## SnGeSiN$_{4}$ in #11, Sb incorporated on the Sn sublattice, sublattice concentration 1/4
PBE results
calculated widest gap near the Fermi level: 1.109 eV
calculated gap between filled and empty levels: 0.000 eV

## diamond cubic elemental silicon(111), 12.6-Å-thick slab passivated with hydrogen
revPBE results
electron affinity: 3.7 eV

## NbW3S7Se in Pm, neutral S vacancy (site 7 of 7), 24-atom cell, from the pure elements
optB88-vdW results
remark: doubtful: it includes the strain energy of another functional's geometry
formation energy: 2.9 eV

## ZrSe$_{2}$ (zirconium(IV) selenide) in #194, 2D form, 2 ML
LDA results
ionization potential: 6.2 eV
experiment: ZrSe2 (P-3m1): ionisation energy = 6.12 eV (single crystal, (001) face, photoemission)

## Bi$_{3}$SbTe$_{6}$ in #8
MACE-MPA-0+D3(BJ) (machine-learned potential) results
formation energy: -0.2 eV per atom

## Os (osmium) in #194, neutral N interstitial, 36-atom supercell at +1.5% (0001) epitaxial strain
PBEsol results
density of states within about 0.4 eV of the Fermi level: 0.578 states/eV per atom

## PbSbS$_{2}$Br(100) in #12, 13.7-Å-thick slab
PBE results
electron affinity: 4.3 eV

## KCl, (110) film, about 11 Å thick, with Ag for the outermost K
RPBE results
ionization potential: 6.9 eV